Simulation summary

[vdW-DF2] AuInSn2 (space group P4/mmm) (remark: without LO-TO splitting): highest optical phonon frequency at Γ = 82 1/cm
[r2SCAN] ordered In0.2Al0.8P0.6As0.4 (space group R3m), at 3 GPa (remark: without LO-TO splitting): highest optical phonon frequency at Γ = 482 1/cm
[PBEsol] CdTaN2 (space group I41/amd) (remark: without LO-TO splitting): highest optical phonon frequency at Γ = 527 1/cm
[PBEsol] AlAsO4 (space group I41/amd) (remark: without LO-TO splitting): highest optical phonon frequency at Γ = 915 1/cm
[PBEsol] CrSi2-type TaGe2, at 5 GPa (remark: without LO-TO splitting): highest optical phonon frequency at Γ = 262 1/cm
[PBEsol] RhTeS2 (space group C2/m), +2.4% biaxial strain in the (001) plane, other dimensions held (remark: without LO-TO splitting): highest optical phonon frequency at Γ = 343 1/cm
[rVV10] F (space group R-3m), at 4 GPa (remark: without LO-TO splitting): highest optical phonon frequency at Γ = 891 1/cm
[MACE-MPA-0 (machine-learned potential)] Ti2Nb2CN3 (space group Amm2) (remark: without LO-TO splitting): highest optical phonon frequency at Γ = 590 1/cm
[PBEsol] Ga3Al2N2Sb3 (space group I-4m2) (remark: without LO-TO splitting): highest optical phonon frequency at Γ = 473 1/cm
[HSE06+D3] HRhS2 (space group Pmn21) (remark: without LO-TO splitting): highest optical phonon frequency at Γ = 2674 1/cm
[HISS] C15 Laves phase TaV2, +1.6% biaxial strain in the (111) plane, other dimensions held (remark: without LO-TO splitting): highest optical phonon frequency at Γ = 269 1/cm
[HISS] B2 CoGa (remark: without LO-TO splitting): highest optical phonon frequency at Γ = 250 1/cm
[MACE-MPA-0 (machine-learned potential)] ordered Hg0.2Cd0.8S0.2Te0.8 (space group R3m), +1.6% biaxial strain in the (0001) plane (remark: without LO-TO splitting): highest optical phonon frequency at Γ = 244 1/cm
[r2SCAN] ordered In0.2Ga0.4Al0.4Sb (space group Imm2) (remark: without LO-TO splitting): highest optical phonon frequency at Γ = 314 1/cm
[r2SCAN] LaAgSi2 (space group Cmcm) (remark: without LO-TO splitting): highest optical phonon frequency at Γ = 429 1/cm
[HSE06] Al2BiSe (space group R-3m) (remark: without LO-TO splitting): highest optical phonon frequency at Γ = 257 1/cm
[HSE03] Ta4Cr (space group R-3m) (remark: without LO-TO splitting): highest optical phonon frequency at Γ = 254 1/cm
[rev-vdW-DF2] Pb3Bi2Se6 (space group R-3m) (remark: without LO-TO splitting): highest optical phonon frequency at Γ = 163 1/cm
[HSE06] Na4H2O2BrCl (space group Pm), -3% uniaxial strain along [010], other dimensions held (remark: without LO-TO splitting): highest optical phonon frequency at Γ = 3820 1/cm
[SevenNet-0 (machine-learned potential)] Pb3PO4F3 (space group P1) (remark: without LO-TO splitting): highest optical phonon frequency at Γ = 980 1/cm
[HISS] LiYSSe (space group R3m) (remark: without LO-TO splitting): highest optical phonon frequency at Γ = 306 1/cm
[PBEsol] ordered In0.5AlGa0.5NSb (space group Pm) (remark: without LO-TO splitting): highest optical phonon frequency at Γ = 733 1/cm
[PBEsol] SrZn2F6 (space group C2/m), -2.4% biaxial strain in the (001) plane (remark: without LO-TO splitting): highest optical phonon frequency at Γ = 471 1/cm
[HSE06+D3] BS (space group Fmm2) (remark: without LO-TO splitting): highest optical phonon frequency at Γ = 1032 1/cm; vs experiment: BS (rhombohedral, gamma-GaS type, R-3m): highest zone-centre phonon = 1047 cm⁻¹ (powder, 300 K, Raman spectroscopy)